Computed values

| Compound | Symmetry | Case | Functional | Volume [Å³ per atom] | lab value |
|---|---|---|---|---|---|
| Ta2ZnAl | Amm2 | +1% biaxial strain in the (001) plane | PET-MAD-S 1.6 (machine-learned potential) | 16.3 | - |
| tetragonal Ga1 In1 Li2 Se4 | I-4 | at 3 GPa | HSE06 | 23.2 | - |
| triclinic Br1 Cl2 I3 Sc2 | P1 | - | HSE06+D3(BJ) | 32.3 | - |
| Mg8Cu2AlZn | P422 | +0.5% uniaxial strain along [001] | r²SCAN+D3(BJ) | 18.5 | - |
| tetragonal In1 Lu1 | P4/mmm | - | PBEsol | 23.8 | - |
| ScCoMnGe2 | F222 | - | r2SCAN | 15.4 | - |
| LiMgAs | F-43m | - | PET-OMat-S (machine-learned potential) | 19.9 | - |
| trigonal B1 Ga4 N6 Y1 | P3m1 | - | r2SCAN | 11.5 | - |
| tetragonal Ag2 Au1 In1 Sn2 | P-4m2 | - | r²SCAN+rVV10 | 23.0 | - |
| tetragonal Ag2 Au3 Zn1 | P4/mmm | - | MS-B86bl | 16.5 | - |
| silicon-III | - | -1.6% biaxial strain in the (001) plane | HSE06 | 17.7 | unstrained Si (Ia-3): volume 18.26 Å³/atom (diffraction) |
| cubic Al1 Co1 Ru1 Zr1 | F-43m | - | HISS | 14.3 | - |
| orthorhombic Cd1 Se1 Sn1 Te1 | Pmc2_1 | - | SCAN+rVV10 | 27.9 | - |
| CdSn2Se2Te | P3m1 | +3% biaxial strain in the (0001) plane | HISS+SOC | 29.2 | - |
| Ag2CdSiS2Se2 | Fmm2 | - | HSE06 | 24.1 | - |
| rhombohedral Cd2 Hg1 Te5 Zn2 | R3m | - | GAM | 35.9 | - |
| trigonal Pd1 Pt1 Sb2 | P-3m1 | - | HSE06 | 20.5 | - |
| tetragonal Ag1 O4 V1 Zn1 | I-4 | +0.8% biaxial strain in the (100) plane | r²SCAN+rVV10 | 15.0 | - |
| Ba3As2P4N8O6 | P-1 | - | HSE06 | 13.8 | - |
| rock-salt indium monotelluride | - | - | PBEsol+D3(BJ) | 27.9 | volume 29.22 Å³/atom (diffraction) |
| rhombohedral Cu2 Pt3 | R-3m | at 8 GPa | PET-OMat-S (machine-learned potential) | 13.7 | - |
| orthorhombic Pt3 Ta2 | Fmmm | - | r2SCAN | 16.0 | - |
| orthorhombic Pb3 Se4 Sr1 | Cmmm | - | PET-MAD-S 1.6 (machine-learned potential) | 29.9 | - |
| triclinic Br3 Cl3 Cs1 In2 Y1 | P1 | - | HSE06 | 40.1 | - |
| Ba2CaF6 | Immm | - | PBEsol | 17.2 | - |
| trigonal Hg2 Mg4 S3 Se3 | P3m1 | - | SOGGA | 25.0 | - |
| rhombohedral O9 Sr3 Y4 | R3 | - | HSE06 | 16.0 | - |
| rhombohedral Mg3 O8 Sb2 | R-3m | - | r2SCAN | 11.9 | - |
| rhombohedral Na1 Sb1 Sn1 | R3m | - | PBEsol | 31.3 | - |
| monoclinic Cd2 Pb2 S1 Se1 Te2 | Pm | - | r2SCAN | 28.2 | - |
| trigonal Al2 N3 P1 Sb2 | P3m1 | - | r2SCAN | 15.5 | - |
| cubic Al4 Ta1 Zr1 | F-43m | - | PET-MAD-S 1.6 (machine-learned potential) | 16.4 | - |